Within hybrid DFT (HSE06), Sn4SiGe3 in R3m (remark: without LO-TO splitting) is found to have an ω_max(Γ) of 353 cm⁻¹.

Sc2Cu2Zn in Immm was studied in DFT (PBEsol), where its lowest ω_opt(Γ) (< 0 if imaginary) equals 101.8 cm⁻¹, its λep equals 0.463 and its electronic MFP λe (T = 300 K) equals 3.819 nm.

Within DFT (PBEsol), Si in C2/m is found to have a lowest ω_opt(Γ) (< 0 if imaginary) of 71.02 cm⁻¹, a direction-averaged lattice contribution to the thermal conductivity at 300 K of 47.49 W/(m K) and an average lattice thermal conductivity of the isotopically pure crystal at 300 K of 48.94 W/(m K). When Si (Fd-3m) is measured, the thermal conductivity is 150 W/(m K) (bulk).

Within HSE06+D3, H5NBr2 in Imm2 (under an applied pressure of 6 GPa) is found to have a calculated energy band gap of 6.1 eV.

Sc3WO in Pm-3m was studied in SCAN+rVV10, where its calculated energy band gap equals 0.0 eV.

Within PET-MAD-S 1.6+D3(BJ) (machine-learned potential), Cd2SiTe4 in I-42m is found to have a Hill shear modulus of 11.47 GPa, an E_Hill of 30.20 GPa, a second-order elastic constant C11 of 41.14 GPa, a second-order elastic constant C12 of 14.63 GPa, a second-order elastic constant C13 of 25.09 GPa and a second-order elastic constant C33 of 34.97 GPa.

Within DFT-LDA, SrIrGa3 in I4mm is found to have a ΔEf of -0.5 eV per atom.

Within DFT (r2SCAN), Sr2H3Br in P-3m1 is found to have a crystallographic density Dx of 3.953 g cm⁻³, an average nearest-neighbor distance of 2.601 angstrom, a lattice parameter a of 4.163 angstrom, a unit cell dimension c of 7.224 angstrom and a mean Sr-site bond distance (CN = 7) of 2.580 angstrom.

Within SevenNet-l3i5 (machine-learned potential), NaIBr2 in R-3m is found to have a lowest ω_opt(Γ) (< 0 if imaginary) of 53.23 cm⁻¹.

Sc2B3C in Imm2 was studied in DFT (PBEsol) (remark: without LO-TO splitting), where its ω_max(Γ) equals 918 cm⁻¹.

SnPtO4 in Fdd2 was studied in DFT (PBEsol), where its hole effective mass mh* harmonically averaged over directions equals 2.428 m₀, its Hill shear modulus equals 75.44 GPa, its E_Hill equals 176.8 GPa, its max. Γ phonon freq. (computed cell) equals 765.6 cm⁻¹, its PtO2–SnO2 mixing energy (Pnnm endmembers as reference) equals 26.69 meV/atom and its ν (Hill average) equals 0.172.

Ga2Al2N3As in P3m1 ((0001) in-plane biaxial strain of +2%) was studied in PET-MAD-S 1.6 (machine-learned potential) (remark: without LO-TO splitting), where its ω_max(Γ) equals 714 cm⁻¹.

Cd4Hg4S7Se in P3m1 was studied in Stillinger-Weber (force field), where its bulk elastic modulus equals 64 GPa.

Within DFT (r2SCAN), Na2NiPd2Se4 in Fmmm is found to have an electron effective mass m* of 0.41 m₀.

IrCuAl4 in P4/mcc was studied in DFT (r2SCAN) (remark: without LO-TO splitting), where its ω_max(Γ) equals 378 cm⁻¹.

Within DFT (r2SCAN), LaAg2Si2 in I4/mmm is found to have a crystallographic density Dx of 6.898 g cm⁻³, an average nearest-neighbor distance of 2.638 angstrom, a lattice parameter a of 4.312 angstrom, a unit cell dimension c of 10.64 angstrom and a mean Si-site bond distance (CN = 5) of 2.564 angstrom. In the lab, it shows a = 4.295, c = 10.64 Å (diffraction).

Sr2SeH2 in P-3m1 was studied in WC, where its hole effective mass mh* harmonically averaged over directions equals 0.535 m₀.

Within DFT (PBEsol), MgWPd6 in P4/mmm is found to have a ΔEf of -0.3 eV per atom.

hafnium molybdate in P-3m1 ((0001) in-plane biaxial strain of -2.4%) was studied in vdW-DF2, where its volume per atom equals 17 Å³ per atom.

MgSnS2 in P6_3mc was studied in rVV10, where its second-order elastic constant C13 equals 23.10 GPa, its second-order elastic constant C33 equals 73.67 GPa, its second-order elastic constant C44 equals 8.49 GPa, its ν (Hill average) equals 0.360, its polycrystalline longitudinal sound velocity equals 4.111 km s⁻¹ and its transverse elastic wave velocity in the polycrystal equals 1.921 km s⁻¹.

Cu2CrAlO4 in C2/m was studied in DFT (r2SCAN), where its magnetic moment per atom equals 0.0 μB per atom.

Within PET-OMat-S (machine-learned potential), CeZn2GaAl in Imm2 is found to have a ΔEf of -0.4 eV per atom.

Within DFT (PBEsol), CsKMg2Sb2 in P4mm is found to have a lowest ω_opt(Γ) (< 0 if imaginary) of 60.43 cm⁻¹.

Li2TlAsO4 in I-42m was studied in DFT (PBEsol), where its electron effective mass m* equals 0.79 m₀.